Q: What does r2SCAN-L give for PtV₇ (#229)?
A: The calculated band gap is 0.00 eV.

Q: What does rVV10 give for Sc3HF2Br3I3 (Cm)?
A: The calculated band gap is 1.83 eV.

Task: estimate the DD-RSH-CAM+SOC result for CsNa2F3 (Immm).
Answer: calculated band gap 11.76 eV

Task: estimate the r2SCAN result for GaAgHf (#38).
Answer: calculated band gap 0.00 eV

Task: estimate the DSH result for ZrMgBaSe₄ (#125) (+2.4% biaxial strain in the (001) plane).
Answer: calculated band gap 4.20 eV

Task: estimate the LDA result for Na₃TeF (#221) (+1.2% uniaxial strain along [111]).
Answer: calculated band gap 1.92 eV

Task: estimate the HSE06 result for AgBi3O6 (P2/m).
Answer: calculated band gap 1.51 eV

Task: estimate the optB88-vdW result for ZrNb2Te6 (P-31m) (on the lattice of ZrTi2Te6).
Answer: calculated band gap 0.00 eV

Q: What does HSE06 give for VCuAs (P4/nmm)?
A: The calculated band gap is 0.00 eV.

Q: What does HSE06 give for In₄RbI₅ (#87) (+0.75% biaxial strain in the (001) plane)?
A: The calculated band gap is 2.45 eV.

Task: estimate the HSE06 result for Ag3AuTeSe (R3).
Answer: calculated band gap 1.00 eV

Task: estimate the mTASK result for Ca5AsP7 (Cm).
Answer: calculated band gap 2.21 eV

Q: What does rev-vdW-DF2 give for Al₄CuAg₂Ir (#156)?
A: The calculated band gap is 0.00 eV.

Q: What does r2SCAN give for Ti₄SiN₃ (#166)?
A: The calculated band gap is 0.00 eV.

Task: estimate the PBEsol result for VK₃O₄ (#44).
Answer: calculated band gap 3.23 eV

Q: What does RS-DDH give for Sr₂GeS₄ (#11)?
A: The calculated band gap is 3.97 eV.

Task: estimate the HSE06+D3(BJ) result for LiSO₃F (#12) (+1.5% biaxial strain in the (001) plane).
Answer: calculated band gap 8.13 eV

Q: What does HSE03 give for LiSrN (P42/mmc)?
A: The calculated band gap is 0.98 eV.

Task: estimate the TASK result for MgGeN₂ (#166).
Answer: calculated band gap 3.86 eV
Experimentally, MgGeN2 (Pna21) has a band gap of 4.28 eV (film, optical transmittance).

Task: estimate the HSE06 result for SnMnNa₂Cl₆ (#146).
Answer: calculated band gap 3.93 eV

Q: What does PBEsol give for YTeCl (P4/nmm)?
A: The calculated band gap is 0.38 eV.

Task: estimate the LDA result for BiSbSeTe2 (P2/m) (+1.5% uniaxial strain along [010], other dimensions held).
Answer: calculated band gap 0.00 eV

Task: estimate the LDA result for SnPd₂Mg (#225).
Answer: calculated band gap 0.00 eV

Task: estimate the r2SCAN+rVV10 result for ScFe₂MoN (#123) (remark: not the ground state).
Answer: calculated band gap 0.00 eV

Task: estimate the HSE06+D3 result for N (#20) (at 3 GPa).
Answer: calculated band gap 8.87 eV
Experimentally, N2 (Pa-3) has an optical gap of 8.5 eV (film, 6 K, VUV absorption).

Q: What does HSE06 give for Sr2GaBiO6 (C2/m) (on the lattice of Sr2AuBiO6)?
A: The calculated band gap is 1.81 eV.

Q: What does PBEsol give for RbLiCdTe2 (I-4m2)?
A: The calculated band gap is 1.37 eV.

Q: What does HSE06 give for ceria (CeO₂) (#225) (+1% biaxial strain in the (111) plane)?
A: The calculated band gap is 3.57 eV.
As measured, unstrained CeO2 (cubic, Fm-3m) has a band gap of 3.2 eV.

Task: estimate the HSE06 result for AgCuIn2Te4 (I-4) (at 1 GPa).
Answer: calculated band gap 1.05 eV

Task: estimate the LAK result for AlAsO₄ (#65).
Answer: calculated band gap 2.45 eV

Q: What does r2SCAN+D3(BJ) give for AgC₂S₂O₆F₆ (#2)?
A: The calculated band gap is 0.00 eV.

Task: estimate the HSEsol result for BaVO2 (R-3m) (remark: not the ground state; doubtful).
Answer: calculated band gap 0.48 eV